Computed values

When Hf2PtNiGe2 (R3m) is calculated with GGA-PBEsol, the lowest zone-center optical phonon frequency (negative if imaginary) is 87.62 cm⁻¹.
When SrPd2AsP3 (Imm2) ((010)-plane biaxial strain: +1.6%, cell clamped out of plane) is calculated with r²SCAN+SOC, the electronic DOS in a window of about ±0.2 eV centered on the Fermi energy is 0.189 states/eV per atom, the E_strain is 6.774 meV per atom and the mean in-plane stress σ∥ (positive = tensile) is 3.192 GPa.
When Pb4SnS3Se2 (I4/mmm) is calculated with N12 (remark: doubtful: the gap is so narrow that the bands may be inverted), the conduction-band effective mass is 0.14 m_e.
When NbIr2Co (Ama2) is calculated with HSEsol+SOC, the electronic DOS in a window of about ±0.2 eV centered on the Fermi energy is 0.365 states/eV per atom.
When C14H10N4O4 (P-1) (ε_[100] = -2.4%, uniaxial) is calculated with r²SCAN+D3(BJ), the lattice constant a is 3.540 angstrom, the lattice parameter b is 7.533 angstrom, the cell length c is 12.38 angstrom, the density is 1.549 g/cm³, the avg. NN distance rNN is 1.139 angstrom and the shortest bond length from C to its first coordination sphere is 1.079 angstrom. When C14H10N4O4 (P-1) is measured, a = 3.684, b = 7.582, c = 12.451 Å (single crystal, 298 K, single-crystal X-ray diffraction, on the paper's own axes).
When Ti2SiPTe2 (P-4m2) is calculated with HSE, the theoretical bandgap energy is 0.00 eV.
When Ge4SSeTe2 (Fmm2) is calculated with HSE, the formation energy is -0.06 eV/atom.
When Al2Ge2O7 (P43212) is calculated with vdW-DF-cx, the conduction-band effective mass is 0.34 m_e.
When CoNiFeCu (Pmm2) (+3% biaxial strain in the (001) plane) is calculated with CHGNet 0.3.0 (machine-learned potential), the E_strain is 9.991 meV per atom and the mean in-plane stress σ∥ (positive = tensile) is 4.750 GPa.
When W3Ru4Ti (I4/mmm) is calculated with OFR2, the electronic DOS in a window of about ±0.2 eV centered on the Fermi energy is 0.751 states/eV per atom.
We ran r²SCAN+D3(BJ) on Cd3SbBr3 (Pm) and found that its reciprocal of the direction-averaged inverse hole effective mass is 0.252 m_e.
When CaMgPH (P63mc) is calculated with GGA-PBEsol, the formation energy is -0.80 eV/atom.
We ran GGA-PBEsol on KMnBiCl6 (P312) (spins antiparallel between neighbouring (0001) planes) and found that its maximum site-projected spin moment is 4.407 Bohr magnetons and its energy difference ΔE with respect to the ferromagnetically initialised state is -0.55 meV per Mn atom.
When ScAg5As (P4/mmm) is calculated with MACE-MPA-0 (machine-learned potential), the lowest zone-center optical phonon frequency (negative if imaginary) is 67.19 cm⁻¹.
We ran GGA-PBEsol on SnMn3STe3 (P3m1) and found that its maximum site-projected spin moment is 4.313 Bohr magnetons.
We ran r²SCAN on V2Si2O7 (Fd-3m) and found that its lowest zone-center optical phonon frequency (negative if imaginary) is -25.27 cm⁻¹.
When LuYAsSb (R3m) (in the unit cell of LaYAsSb) is calculated with GGA-PBEsol, the second-order elastic constant C33 is 87.68 GPa, the second-order elastic constant C44 is 40.95 GPa, the VRH Poisson's ratio is 0.184, the longitudinal wave velocity of the polycrystalline aggregate is 3.700 km s⁻¹, the polycrystalline shear wave velocity is 2.302 km s⁻¹ and the Debye temperature from elastic constants is 247.5 K.
We ran GGA-PBEsol on LaNiBi2 (P4/nmm) and found that its lowest zone-center optical phonon frequency (negative if imaginary) is -45.23 cm⁻¹.
We ran HSE on MoPt2Te6 (C2/m) and found that its theoretical bandgap energy is 0.00 eV.
We ran PET-MAD-S 1.6 (machine-learned potential) on Cu4Ag2Al9 (P-1) (remark: without LO-TO splitting) and found that its highest-frequency Γ mode without LO–TO splitting is 334 cm⁻¹.
We ran GGA-PBEsol on AlMo5 (Cmmm) and found that its V/N is 15.2 A^3/atom.
We ran r²SCAN on PbHg2ZnTe4 (P-4m2) and found that its reciprocal of the direction-averaged inverse hole effective mass is 0.643 m_e.
We ran HSE06+D3 on C6H18SSi2 (C2/c) and found that its V/N is 10.0 A^3/atom. In the lab, it shows a volume of 10.43 Å³/atom (100 K, diffraction).
We ran BEEF-vdW on C18H10Cl2N2O4 (P2_1/c) (at p = 4 GPa) (remark: without LO-TO splitting) and found that its highest-frequency Γ mode without LO–TO splitting is 3248 cm⁻¹.